According to PET-MAD-S 1.6 (machine-learned potential), In5AlP2As4 (Pm) (-1.6% biaxial strain in the (001) plane) has a volume of 26 Å³/atom.
According to DFT (LDA), In4Se3S (Pm, #6) has a volume of 27 Å³/atom.
According to DFT-PBEsol, GaInO3 (C2/m) has a volume of 12 Å³/atom. As measured, GaInO3 (P63/mmc) has a volume of 11.42 Å³/atom (diffraction).
According to DFT-PBE, Lu2ScIn9 (P-3m1, #164) has a volume of 24 Å³/atom.
According to PET-OMAD-S+D3(BJ) (machine-learned potential), hexagonal gallium(II) sulfide (ε_[1-100] = +1.5%, uniaxial) has a volume of 20 Å³/atom. In the lab, unstrained GaS (P63/mmc) shows a volume of 21.57 Å³/atom (diffraction).
At the MEAM (force field) level, TiCo (R-3m) shows a volume of 13 Å³/atom.
According to RPBE, Sn3C2Ge (I-4m2, #119) (ε_[110] = -0.75%, uniaxial) has a volume of 21 Å³/atom.
At the DFT-PBEsol level, Y2Sc2AlN5 (C2/m, #12) shows a volume of 12 Å³/atom.
At the DFT-PBE level, LaFe4Al8 (I4/mmm, #139) shows a volume of 15 Å³/atom.
At the DFT-PBEsol level, Be4La2YScO10 (P1) (-2% uniaxial strain along [001]) shows a volume of 11 Å³/atom.
According to PET-OMAD-S (machine-learned potential), Ag6ZnSn (Pmm2, #25) has a volume of 17 Å³/atom.
At the PBE+D3(BJ) level, HfPtSe3Te (P3m1, #156) ((0001) in-plane biaxial strain of +2%) shows a volume of 24 Å³/atom.
At the PET-OMat-S (machine-learned potential) level, Ge3Sn2C3 (P3m1, #156) shows a volume of 17 Å³/atom.
According to PET-OMAD-S (machine-learned potential), A-lanthana (remark: doubtful: it relaxed to a cell whose proportions differ from the given one's by over 8%) has a volume of 16 Å³/atom. When La2O3 (Ia-3) is measured, the volume is 18.62 Å³/atom (diffraction).
According to PET-OMAD-S+D3(BJ) (machine-learned potential), Sn4S7Se (R3m, #160) (ε_[0001] = -1%, uniaxial) has a volume of 22 Å³/atom.
According to PET-OMat-S+D3(BJ) (machine-learned potential), ZrPCl (P3m1) has a volume of 23 Å³/atom.
According to EAM (force field), WNi2Al (Fm-3m, #225) has a volume of 14 Å³/atom.
According to MACE-MPA-0 (machine-learned potential), Cd4SSeTe2 (Pm, #6) (under 1 GPa) has a volume of 32 Å³/atom.
According to MACE-MPA-0 (machine-learned potential), MgHgSe2 (R3m, #160) has a volume of 29 Å³/atom.
According to DFT-r2SCAN, PAs (R3m, #160) has a volume of 20 Å³/atom.
According to DFT-r2SCAN, cubic perovskite silver tantalate has a volume of 12 Å³/atom. Experimentally, AgTaO3 (R3c) has a volume of 12.10 Å³/atom (diffraction).
According to DFT-PBEsol, Co3Fe (Pm-3m, #221) has a volume of 11 Å³/atom.
According to PET-OMAD-S (machine-learned potential), CuPt-ordered Ga2PAs (R3m) has a volume of 21 Å³/atom.
According to PBE+D3, Al3PAsSb (P3m1, #156) has a volume of 24 Å³/atom.
According to DFT-PBE, MoReS6 (P4/m, #83) has a volume of 21 Å³/atom.
At the DFT-PBEsol level, ZrTi2Si2Ge (Cmmm) (at 15 GPa) shows a volume of 14 Å³/atom.
According to MACE-MPA-0 (machine-learned potential), WMoN2 (Imm2, #44) (ε_[010] = -2.4%, uniaxial) has a volume of 10 Å³/atom.
At the PET-OMAD-S (machine-learned potential) level, MoWSe6 (P4mm, #99) (remark: doubtful: it relaxed to a cell whose proportions differ from the given one's by over 8%) shows a volume of 32 Å³/atom.
According to DFT-PBE, Pb2SnTiO6 (Pmm2, #25) has a volume of 15 Å³/atom.
According to PBE+D3(BJ), In2PBr (R3m, #160) has a volume of 32 Å³/atom.
According to PET-OMat-S (machine-learned potential), Ag2CuSn (P21/m, #11) ((001) in-plane biaxial strain of +1.2%) has a volume of 18 Å³/atom.
At the DFT-PBEsol level, WC-type hafnium monosulfide (P-6m2, #187) shows a volume of 17 Å³/atom.